Simulation summary

## inverse spinel magnesium orthotitanate [#74]
r2SCAN+U results
volume: 10.7 Å³/atom

## YPaO4 [I41/amd]
r2SCAN+rVV10 results
volume: 12.8 Å³/atom

## potassium silver fluoride (KAg2F6) [#41]
DFT-r2SCAN results
net moment: 0.00 μB/atom

## YOBr [P4/nmm]
GW (G0W0@r2SCAN) results
calculated band gap: 6.71 eV

## calcium neptunium boride (CaNp2B6) [#191]
DFT-r2SCAN results
largest atomic moment: 3.07 μB
magnetisation: 0.77 T
size of the spin polarisation at Fermi level: 16 %
lead of parallel spins over the best other order: 38 meV per magnetic atom

## Cs3BiCl6 [P42/m]
r2SCAN+rVV10 results
volume: 33.8 Å³/atom
observed: Cs3BiCl6 (C2/c): volume 36.04 Å³/atom (diffraction)

## GaBS3 [Cc]
DFT-HSE06 results
calculated least direct gap: 3.37 eV

## intermetallic Hf2MnCo3 [#166]
DFT-PBE results
net moment: 0.57 μB/atom

## PbLaSbO6 [#182]
DFT-r2SCAN results
volume: 15.0 Å³/atom

## rubidium metavanadate (RbVO3) [#57]
DFT-r2SCAN results
volume: 17.2 Å³/atom
observed: volume 17.18 Å³/atom (diffraction)

## zirconium titanium copper hydride (Zr3Ti2Cu3H) [#193]
DFT-r2SCAN results
energy of formation: -0.18 eV/atom

## barium copper arsenide (BaCuAs) [#194]
phonons alone in PBEsol, at 300 K results
mean free path of electrons at 300 K: 16.2 nm

## Pd3Tl2TeS [#160]
DFT-r2SCAN results
density: 9.72 g/cm³
energy above competing phases: 24 meV/atom
cohesive energy: 3.46 eV/atom
states at Fermi level: 0.49 per eV per atom

## Rb3OI [P63/mmc]
DFT-PBE results
density: 3.38 g/cm³
energy above competing phases: -23 meV/atom
cohesive energy: 2.55 eV/atom

## BaBeSiO4 [P213]
DD-r2SCANH with spin-orbit coupling results
excess of the least direct gap over the band gap by DD-r2SCANH: 0.00 eV

## intermetallic Ba2Sn [#225]
DFT-r2SCAN results
density: 4.37 g/cm³
energy above competing phases: 44 meV/atom
cohesive energy: 3.17 eV/atom

## actinium silver tin sulfide (Ac3AgSnS7) [#173]
DFT-HSE06 results
volume: 29.9 Å³/atom

## TiMnFe2Co4 [I4/mmm], transition: Curie
PBE linear response, mean field results
mean-field Curie temperature by linear response: 1757 K

## barium nickel phosphide (BaNiP2) [#63]
DFT-r2SCAN results
bulk modulus: 44 GPa

## vanadium molybdenum fluoride (VMoF6) [#148]
DFT-r2SCAN results
net moment: 0.62 μB/atom

## Sr2CaWO6 [I4/m]
r2SCAN+rVV10 results
net moment: 0.00 μB/atom

## TaFe2 [P63/mmc]
DFT-r2SCAN results
density: 12.00 g/cm³
energy above competing phases: -9 meV/atom
cohesive energy: 5.85 eV/atom
states at Fermi level: 0.84 per eV per atom

## lithium dysprosium sulfide (LiDyS2) [#186]
DFT-HSE06 results
remark: 4f levels left out
calculated least direct gap: 3.59 eV

## intermetallic Y4NiGa12 [#229]
DFT-r2SCAN results
density: 6.70 g/cm³
energy above competing phases: 30 meV/atom
cohesive energy: 3.84 eV/atom
states at Fermi level: 0.17 per eV per atom

## Li4CoO3(O2) [C2/m]
r2SCAN+U results
calculated least direct gap: 0.74 eV

## CsTlBr3 [Fm-3m]
HSEsol results
calculated band gap: 0.89 eV

## MgPtTeO6 [#149]
r2SCAN+rVV10 results
energy of formation: -1.34 eV/atom

## Ba2CaPoO6 [#225]
r2SCANh results
net moment: 0.00 μB/atom

## strontium yttrium cobalt oxide (Sr3YCo2O8) [#38]
DFT-r2SCAN results
density: 5.67 g/cm³
cohesive energy: 5.47 eV/atom

## calcium platinum sulfide (CaPt3S4) [#223]
DFT-HSE06 results
calculated band gap: 0.37 eV

## MoNi [P21/m]
DFT-r2SCAN results
net moment: 0.00 μB/atom

## Ra2CrVO6 [Fm-3m]
r2SCAN+U results
volume: 12.8 Å³/atom